1. Al2SbAs (space group P-4m2): PBE+D3(BJ) formation energy -0.24 eV/atom
2. Ga2O3 (space group R-3), -2.4% uniaxial strain along [0001]: PBEsol lattice constant a 5.056 Å, lattice constant c 13.57 Å, density 6.217 g/cm³, mean distance to the nearest neighbour 1.911 Å, shortest distance from O to its first shell of neighbours 1.893 Å, longest distance from O to its first shell of neighbours 2.172 Å; vs lab value: unstrained Ga2O3 (corundum, R-3c): density = 6.44 g/cm³ (calculated from unit cell)
3. Mo3ReS5Se3 (space group #156), -1.2% uniaxial strain along [11-20]: GFN1-xTB (tight binding) (remark: doubtful: it relaxed to a cell whose proportions differ from the given one's by over 8%) volume 18.3 Å³/atom
4. CaMg4La (space group #216): MACE-MPA-0 (machine-learned potential) shear modulus (Hill average) 20.03 GPa, Young's modulus (Hill average) 49.43 GPa, elastic constant C11 54.64 GPa, elastic constant C12 19.12 GPa, elastic constant C44 21.71 GPa
5. NaCl-type lanthanum arsenide, +1.5% uniaxial strain along [110]: optB88-vdW volume 30.1 Å³/atom; vs lab value: unstrained LaAs (Fm-3m): volume = 28.72 Å³/atom (diffraction)
6. RbNiZrF7 (space group #63): PBE+U net magnetic moment 0.20 μB/atom
7. Zn2GeSiN4 (space group #7), -1.5% uniaxial strain along [001], other dimensions held: LDA mean electron effective mass 0.27 m_e
8. lithium indium telluride (space group #115): PBE volume 33.7 Å³/atom
9. W4SSe7 (space group #156): GFN1-xTB (tight binding) volume 18.6 Å³/atom
10. HfZrW2Re2 (space group #44): SevenNet-0 (machine-learned potential) volume 18.1 Å³/atom
11. PbSrTi2O6 (space group #123), at 5 GPa: r2SCAN volume 11.8 Å³/atom
12. TiZrN2 (space group #187): PBEsol volume 10.5 Å³/atom